When L12 ScPd3 is calculated with PBE, the mean density of states in a window of roughly ±0.2 eV centred on EF is 0.667 states/eV per atom and the average Fermi velocity is 3.654 10⁵ m/s.

When trigonal AgCuAl [No. 156] is calculated with AM05, the mean density of states in a window of roughly ±0.2 eV centred on EF is 0.302 states/eV per atom and the average Fermi velocity is 9.253 10⁵ m/s.

We ran revPBE on hexagonal TiB2 (+2.4% axial strain in the [1-100] direction) and found that its mean density of states in a window of roughly ±0.2 eV centred on EF is 0.123 states/eV per atom.

When CsCl-type IrAl (-1.5% biaxial (001) strain at constant perpendicular cell length) is calculated with r2SCAN, the mean density of states in a window of roughly ±0.2 eV centred on EF is 0.219 states/eV per atom, the direction-averaged ωp is 4.369 eV, the intraband plasma energy for polarisation parallel to the basal plane is 4.261 eV, the intraband plasma frequency ωp (E ∥ c) is 4.577 eV, the orientationally averaged ρλ figure of merit is 24.47 10⁻¹⁶ Ω m² and the ρ0λ within the basal plane is 27.39 10⁻¹⁶ Ω m².

We ran PBE on tetragonal ordered Hf0.5Zr0.5WN2 [No. 119] and found that its mean density of states in a window of roughly ±0.2 eV centred on EF is 0.512 states/eV per atom.

We ran PBEsol on bcc Ta (at 16 gigapascals) and found that its mean density of states in a window of roughly ±0.2 eV centred on EF is 1.212 states/eV per atom and its average Fermi velocity is 6.645 10⁵ m/s.

We ran PBEsol on tetragonal CaNi2As2 [No. 139] and found that its mean density of states in a window of roughly ±0.2 eV centred on EF is 0.488 states/eV per atom.

We ran r2SCAN on α-Sn [No. 227] (at 2 gigapascals) and found that its mean density of states in a window of roughly ±0.2 eV centred on EF is 0.019 states/eV per atom.

When α-Ti [No. 194] is calculated with PBE, the mean density of states in a window of roughly ±0.2 eV centred on EF is 1.083 states/eV per atom, the average Fermi velocity is 2.522 10⁵ m/s, the direction-averaged ωp is 3.813 eV, the intraband plasma energy for polarisation parallel to the basal plane is 3.766 eV, the intraband plasma frequency ωp (E ∥ c) is 3.905 eV and the orientationally averaged ρλ figure of merit is 11.74 10⁻¹⁶ Ω m². Measurements on Ti (P63/mmc) find a plasma energy of 2.52 eV (Drude fit by eye to infrared optical constants).

We ran PBE on tetragonal TaWMo [No. 107] and found that its mean density of states in a window of roughly ±0.2 eV centred on EF is 0.384 states/eV per atom, its average Fermi velocity is 7.957 10⁵ m/s, its direction-averaged ωp is 6.725 eV, its intraband plasma energy for polarisation parallel to the basal plane is 6.941 eV, its intraband plasma frequency ωp (E ∥ c) is 6.271 eV and its orientationally averaged ρλ figure of merit is 9.722 10⁻¹⁶ Ω m².

We ran PBEsol on Ca3GeN [Pm-3m] and found that its mean density of states in a window of roughly ±0.2 eV centred on EF is 0.742 states/eV per atom, its GH is 40.64 GPa, its Young's modulus (Voigt–Reuss–Hill average) is 99.52 GPa, its elastic modulus C11 is 108.0 GPa, its elastic modulus C12 is 36.29 GPa and its elastic modulus C44 is 44.20 GPa.

We ran PBEsol on HfTiC [R3m] and found that its mean density of states in a window of roughly ±0.2 eV centred on EF is 0.573 states/eV per atom and its average Fermi velocity is 3.268 10⁵ m/s.

When gamma TiAl is calculated with r2SCAN, the mean density of states in a window of roughly ±0.2 eV centred on EF is 0.774 states/eV per atom and the average Fermi velocity is 4.170 10⁵ m/s.

When B2 RuTi is calculated with PBEsol, the mean density of states in a window of roughly ±0.2 eV centred on EF is 0.253 states/eV per atom, the average Fermi velocity is 7.357 10⁵ m/s, the direction-averaged ωp is 4.966 eV and the orientationally averaged ρλ figure of merit is 14.53 10⁻¹⁶ Ω m².

When cubic LiMgPdSn [No. 216] is calculated with LDA, the mean density of states in a window of roughly ±0.2 eV centred on EF is 0.261 states/eV per atom and the average Fermi velocity is 9.906 10⁵ m/s.

When cubic HfPd2Li [No. 225] is calculated with PBEsol, the mean density of states in a window of roughly ±0.2 eV centred on EF is 0.603 states/eV per atom, the average Fermi velocity is 5.915 10⁵ m/s, the GH is 12.01 GPa, the Young's modulus (Voigt–Reuss–Hill average) is 34.99 GPa, the elastic modulus C11 is 133.3 GPa and the elastic modulus C12 is 132.1 GPa.

When cubic Ta3Au [No. 223] (in the Zr3Au lattice) is calculated with LDA, the mean density of states in a window of roughly ±0.2 eV centred on EF is 1.556 states/eV per atom.

When tetragonal TaWN [No. 129] is calculated with r2SCAN, the mean density of states in a window of roughly ±0.2 eV centred on EF is 0.242 states/eV per atom.

We ran AM05 on rhombohedral W5Ti3 [No. 155] and found that its mean density of states in a window of roughly ±0.2 eV centred on EF is 1.098 states/eV per atom.

When orthorhombic ordered Hf0.25Ti0.75N [No. 65] is calculated with LDA, the mean density of states in a window of roughly ±0.2 eV centred on EF is 0.405 states/eV per atom.

When ZrVSi2 [P4/mmm] is calculated with PBE, the mean density of states in a window of roughly ±0.2 eV centred on EF is 0.784 states/eV per atom and the average Fermi velocity is 2.874 10⁵ m/s.

We ran PBEsol on trigonal Mo2TaC2N [No. 164] (in the Hf2TaC2N lattice) and found that its mean density of states in a window of roughly ±0.2 eV centred on EF is 0.589 states/eV per atom, its direction-averaged ωp is 5.242 eV, its intraband plasma energy for polarisation parallel to the basal plane is 5.713 eV, its intraband plasma frequency ωp (E ∥ c) is 4.142 eV, its orientationally averaged ρλ figure of merit is 8.733 10⁻¹⁶ Ω m² and its ρ0λ within the basal plane is 7.324 10⁻¹⁶ Ω m².

When tetragonal W3Ti2 [No. 139] is calculated with PBE, the mean density of states in a window of roughly ±0.2 eV centred on EF is 1.159 states/eV per atom.

When monoclinic TaWMo2 [No. 10] is calculated with optB88-vdW, the mean density of states in a window of roughly ±0.2 eV centred on EF is 0.425 states/eV per atom and the average Fermi velocity is 7.371 10⁵ m/s.